At the GGA-PBEsol level, tetragonal AlTaO$_{4}$ (aluminum orthotantalate) [I4$_{1}$/a] shows a mean atomic volume of 9.5 A^3/atom. In the lab, AlTaO4 (C2/m) shows a volume of 11.73 Å³/atom (diffraction).

At the BEEF-vdW level, trigonal Ta$_{2}$Mo$_{3}$VC$_{3}$ [P3m1] shows a formation energy per atom of -0.33 eV per atom.

According to DD-RSH-CAM, orthorhombic CsRbLi$_{2}$Cl$_{4}$ [Amm2] has a calculated energy gap of 8.91 eV.

At the GGA-PBEsol level, trigonal InGa$_{5}$P$_{3}$Sb$_{3}$ [P3m1] ((11$\bar{2}$0)-plane biaxial strain: -1%) (remark: without LO-TO splitting) shows a highest Γ-point phonon frequency of 355 cm-1.

At the r²SCAN level, MgBeZn2Te4 [R3m] (-2.4% biaxial strain in the (10-10) plane) shows a mean atomic volume of 27.5 A^3/atom.

According to r²SCAN+D4, monoclinic BaSr$_{5}$SSe$_{3}$Te$_{2}$ [Cm] has a mean atomic volume of 33.2 A^3/atom.

At the rev-vdW-DF2 level, BaCa3MgTe5 [Cm] (remark: doubtful: it includes the strain energy of another functional's geometry) shows a formation energy per atom of -1.50 eV per atom.

At the MACE-MPA-0 (machine-learned potential) level, cubic Ni$_{2}$As [Fm$\bar{3}$m] (remark: without LO-TO splitting) shows a highest Γ-point phonon frequency of 241 cm-1.